Calculated properties

## Ba2ZrTiO6 in Fm-3m, +3% uniaxial strain along [001], other dimensions held
HSE results
calculated smallest valence-to-conduction band gap at the same k-point: 3.803 eV

## Bi1 In1 Zn6 in R-3m
PET-MAD-S 1.6 (machine-learned potential) results
E_f: 0.1 eV atom⁻¹

## Pb1 Te2 Zn1 in P-4m2
PBEsol+U results
remark: without LO-TO splitting
maximum zone-center phonon frequency (no LO-TO splitting): 158 cm-1

## Mg1 S1 Se1 Zn1 in P3m1, ε_biax = +3% in the (0001) plane
GGA-PBEsol results
calculated electronic band gap: 1.4 eV

## Mo1 S4 Sn1, nanosheet
GGA-PBE results
work function Φ: 5.7 eV

## La1 O7 Sc1 Si2 in C2
GGA-PBE results
average volume per atom: 13 Å³/atom

## Hf1 O1 S1 Sn1 in P3m1
AM05 results
density of states within about 0.2 eV of the Fermi energy: 0.692 states/eV per atom
mean magnitude of the group velocity on the Fermi surface: 3.473 10⁵ m/s

## VCd2Ge in P4/mmm
GGA-PBEsol results
volumetric mass density: 8.270 g/cc
nearest-neighbor distance averaged over all atoms: 2.784 Å
length of lattice vector a: 3.937 Å
unit cell dimension c: 4.513 Å
average nearest-neighbor distance at the 12-coordinate Cd site: 2.924 Å

## Hf1 O7 Ti1 Y2 in Cm, under 10 GPa pressure
MACE-MPA-0 (machine-learned potential) results
average volume per atom: 12 Å³/atom

## Au3 Cs1 S2 in P-3m1
r²SCAN results
calculated smallest valence-to-conduction band gap at the same k-point: 2.547 eV

## Au in Fm-3m
AM05 results
average volume per atom: 17 Å³/atom
measured: volume = 16.88 Å³/atom (293 K, diffraction)

## HfSnO4 in I41md
GGA-PBE results
average volume per atom: 13 Å³/atom

## R-Nb2O5 in C2/m, +1.5% uniaxial strain along [010], other dimensions held
HSE06@PBE results
calculated electronic band gap: 4.0 eV
measured: Nb2O5 (phase not stated): band gap = 3.4 eV (n-type)

## Hf1 O4 Ti1 in I-4m2, ε_biax = -3% in the (100) plane
GGA-PBE results
energy difference ΔE with respect to the unstrained lattice: 24.95 meV/atom
average in-plane stress (σxx + σyy)/2 (tensile > 0): -10.79 GPa

## Cd1 Ga4 O8 Zn1 in F-43m, ε_biax = -2.4% in the (110) plane
LDA results
remark: doubtful
hole effective mass mh* harmonically averaged over directions: 1.816 mₑ

## Yb2SO in P4/mmm, +2% biaxial strain in the (001) plane, other dimensions held
GGA-PBEsol results
remark: 4f levels left out
energy difference ΔE with respect to the unstrained lattice: 9.544 meV/atom
average in-plane stress (σxx + σyy)/2 (tensile > 0): 4.229 GPa

## beta-Na3PS4
GGA-PBEsol results
length of lattice vector a: 6.918 Å
volumetric mass density: 2.289 g/cc
nearest-neighbor distance averaged over all atoms: 2.349 Å
shortest bond length from S to its first coordination sphere: 2.063 Å
largest S–ligand distance in the first coordination shell: 2.063 Å
measured: a = 6.997 Å (cubic), density = 2.2 g/cm³ (cubic, approximate value)

## As2 K1 Mn2 in I4/mmm
MACE-MPA-0 (machine-learned potential) results
remark: not the ground state
elastic stiffness c44: 20.58 GPa
νH: 0.221
vL (polycrystal): 3.595 km/s
transverse acoustic velocity vT in polycrystalline form: 2.152 km/s
elastic Debye temperature θD: 255.8 K

## S1 Se3 W2 in C2/m
r2SCAN+D3(BJ) results
shortest bond length from W to its first coordination sphere: 2.405 Å
largest W–ligand distance in the first coordination shell: 2.535 Å

## Al1 O3 Sc1 in R32, under 2 GPa pressure
GGA-PBEsol results
length of lattice vector a: 5.055 Å
unit cell dimension c: 13.51 Å
volumetric mass density: 3.996 g/cc
nearest-neighbor distance averaged over all atoms: 1.949 Å
shortest bond length from Al to its first coordination sphere: 1.905 Å
largest Al–ligand distance in the first coordination shell: 1.987 Å
measured: Al1 O3 Sc1 (perovskite, Pnma) at ambient pressure: density = 4.28 g/cm³

## O3-NaVS2 in R-3m
GGA-PBEsol results
remark: not the ground state
density of states within about 0.2 eV of the Fermi energy: 1.050 states/eV per atom
mean magnitude of the group velocity on the Fermi surface: 0.822 10⁵ m/s
maximum local spin moment: 1.828 μ_B

## Al2 As1 Sb1 in R3m
r²SCAN results
average volume per atom: 26 Å³/atom

## Ga4 Se3 Te3 in P2/m
LDA results
E_f: -0.3 eV atom⁻¹

## Si4GeC2Sn in Pm
GGA-PBE results
density of states within about 0.2 eV of the Fermi energy: 0.251 states/eV per atom